Computed values

* orthorhombic Ga₂Al₂PSb₃ (space group Amm2): DFT-r2SCAN (remark: doubtful: it includes the strain energy of another functional's geometry) ΔE_f -0.27 eV/atom
* tetragonal VTaC₂ (vanadium tantalum carbide) (space group P4/mmm): PET-OMAD-S (machine-learned potential) elastic tensor component C44 123.4 GPa
* trigonal In₂TeSe (space group P3m1), atomically thin sheet, 1 layer: PBEsol+D3 (remark: doubtful) VBM depth below vacuum 5.66 eV
* tetragonal Al₃PAs₂ (space group I4̄m2), (100) facet, 5.9 Å film: DFT-PBEsol CBM depth below vacuum 5.19 eV
* rhombohedral CdZnO₂ (cadmium zinc oxide) (space group R3m), (112̄0) facet, 8.3 Å film: DFT (LDA) VBM depth below vacuum 5.96 eV
* rhombohedral Al₂In₂PSb₃ (space group R3m), phosphorus-site silicon (SiP), 1 in 4: DFT-r2SCAN lattice constant a 4.351 angstrom, c-axis length 43.66 angstrom, avg. dopant–NN distance (4 neighbors) 2.555 angstrom, change in cell volume per atom 0.007 %
* rhombohedral BiSbTe₃ (space group R3m), atomically thin sheet, 3 layers: r²SCAN+rVV10 (remark: doubtful) VBM depth below vacuum 4.89 eV
* orthorhombic SbSI (space group Pnma): PET-OMat-S+D3(BJ) (machine-learned potential) average volume per atom 28.9 A^3/atom [experiment: volume = 29.73 Å³/atom (diffraction)]
* monoclinic Sc₅In₂N₇ (scandium indium nitride) (space group C2/m), nitrogen-site carbon (CN) (next to 6 Sc), 1 in 14: DFT-PBE lattice constant a 10.68 angstrom, unit-cell edge length b 3.250 angstrom, c-axis length 9.746 angstrom, avg. dopant–NN distance (6 neighbors) 2.296 angstrom, change in cell volume per atom 0.824 %
* monoclinic AlBN₂ (space group Cm), (010) facet, 5.3 Å film: HSE06@PBE calculated band gap 3.22 eV
* Co (space group Fm-3m), (111) surface, 12.2 Å film: PW91 net spin moment 1.66 μ_B/atom
* tetragonal SnCuO₂ (tin copper oxide) (space group P4mm), atomically thin sheet, 1 layer: r²SCAN+D3(BJ) (remark: doubtful) work function Φ 5.35 eV
* WMoC (space group P3m1), (11-20) surface, 4.5 Å film: DFT-PBEsol density of states within about 0.2 eV of the Fermi energy 0.929 states/eV per atom
* orthorhombic KCoO₂ (potassium cobalt oxide) (space group Cmme), neutral potassium vacancy (VK), 32-atom cell: DFT (LDA) (remark: doubtful) M_tot per cell 0.280 Bohr magnetons, max. atomic spin moment m_s 2.208 Bohr magnetons
* orthorhombic BN (space group Fmm2), atomically thin sheet, 5 layers: DFT (LDA) VBM depth below vacuum 6.16 eV
* Ga2CS (space group P3m1), neutral Ga vacancy (3-fold site), under +2% of biaxial strain in the (0001) plane (on the ordered crystal's own axes), 36-atom cell: DFT-PBE average outward breathing displacement of the defect's nearest neighbours 0.380 angstrom, largest host-atom relaxation distance 0.380 angstrom